Compound; Symmetry; Case; experiment; Functional; Remark; Result
Sn2Pb3Si3; #156; at 2 GPa; -; PBEsol; -; "unit-cell parameter a 4.295 Å; c 14.61 Å; ρ 6.715 g/cc; mean nearest-neighbor separation 2.639 Å; Pb-site bond length averaged over the 4 nearest neighbours 2.730 Å"
Hf4C3Si; #194; -; -; PBE+rVV10L; doubtful: it includes the strain energy of another functional's geometry; formation energy from the elements -0.96 eV per atom
AsRuO3; R3m; -1.6% biaxial strain in the (0001) plane; -; PBEsol; -; "density of states within about 0.2 eV of the Fermi energy 0.622 states/eV per atom; E(ε) − E(0) 4.121 meV atom⁻¹; mean in-plane normal stress in the tension-positive convention -3.195 GPa"
Mg2Cd4ZnS7; #166; +2% biaxial strain in the (0001) plane; -; HSE06; -; calculated lowest direct bandgap 1.581 eV
CsCl-type MgAg; -; -; volume 18.00 Å³/atom (diffraction); PBE; -; mean atomic volume 18.5 A^3/atom
B2 nickel monoaluminide; -; +0.5% biaxial strain in the (001) plane; -; MACE-MPA-0 (machine-learned potential); without LO-TO splitting; maximum zone-center phonon frequency (no LO-TO splitting) 273 1/cm
W2Se3Te; #156; -; -; optB88-vdW; -; calculated band-gap energy 0.74 eV
Mg2SnZnO4; #107; at 2 GPa; -; PBEsol; -; "unit-cell parameter a 3.062 Å; c 19.45 Å; ρ 5.403 g/cc; mean nearest-neighbor separation 2.066 Å; shortest Zn–X distance (X in the first shell) 1.969 Å; longest Zn bond length in the first coordination shell 2.174 Å"
Mn2OTe; #25; -; -; PET-OMat-S (machine-learned potential); doubtful: it relaxed to a cell whose proportions differ from the given one's by over 8%; "Voigt–Reuss–Hill shear modulus 24.84 GPa; Young's modulus (Voigt–Reuss–Hill average) 65.55 GPa; Poisson's ratio ν_H in the Hill approximation 0.319; longitudinal acoustic velocity (polycrystalline average) 4.336 km s⁻¹; shear sound speed (polycrystalline) 2.233 km s⁻¹; Debye characteristic temperature from elastic data 269.3 K"
CaCu5-type LaCo5; P6/mmm; +2.4% biaxial strain in the (11-20) plane; unstrained LaCo5 (P6/mmm): a = 5.11, c = 3.97 Å, density 8.03 g/cm³ (approximate); PBEsol; -; "unit-cell parameter a 4.980 Å; c 4.019 Å; ρ 8.575 g/cc; mean nearest-neighbor separation 2.483 Å; shortest Co–X distance (X in the first shell) 2.391 Å; longest Co bond length in the first coordination shell 2.552 Å"
wurtzite GaP; P63mc; -; -; LDA; -; lowest zone-center optical phonon frequency (negative if imaginary) 76.00 1/cm
Mg2Zn5O7; #8; -; -; PBE; -; m_e* 0.21 m₀
Hf5C2N3; #166; -; -; optB88-vdW; -; density of states within about 0.2 eV of the Fermi energy 0.227 states/eV per atom
Rb5GdMo4O16; P2/m; -; -; PBE+U; -; mean atomic volume 18.9 A^3/atom
BiTaSe4; -; two-dimensional crystal, -1% uniaxial strain in its plane, at right angles to a shortest lattice vector; -; MS2; -; calculated band-gap energy 0.00 eV
rock-salt NaBr; Fm-3m; -; band gap 7.1 eV; GW (G0W0 from PBE); -; calculated lowest direct bandgap 6.621 eV
ScAlN2; #166; -; -; PET-MAD-S 1.6 (machine-learned potential); -; mean atomic volume 9.7 A^3/atom
HgZnSeTe; #160; +1.2% biaxial strain in the (0001) plane; -; Stillinger-Weber (force field); -; "E(ε) − E(0) 2.190 meV atom⁻¹; mean in-plane normal stress in the tension-positive convention 1.038 GPa"
PbCdTe2; #115; -; -; LAK; -; mean atomic volume 43.8 A^3/atom
defect chalcopyrite CdGa2Te4; I-4; -; density 5.77 g/cm³ (defect chalcopyrite), a = 6.093, c = 11.81 Å (thiogallate); PBEsol; -; "ρ 5.763 g/cc; mean nearest-neighbor separation 2.659 Å; unit-cell parameter a 6.103 Å; c 11.79 Å; Te-site bond length averaged over the 3 nearest neighbours 2.696 Å"
NbMoS4; -; sheet; -; MACE-MPA-0 (machine-learned potential); -; formation energy from the elements -0.94 eV per atom
Na4Ag4Se2TeS; I4mm; +1.6% uniaxial strain along [100]; -; LDA; -; "E(ε) − E(0) 0.559 meV atom⁻¹; uniaxial normal stress (compression negative) 0.612 GPa"
cubic perovskite BTO; -; -0.8% biaxial strain in the (001) plane; -; PBEsol; -; "E(ε) − E(0) 2.027 meV atom⁻¹; mean in-plane normal stress in the tension-positive convention -2.950 GPa"
Ge2ZrTiO6; #25; -; -; r²SCAN; -; calculated band-gap energy 1.83 eV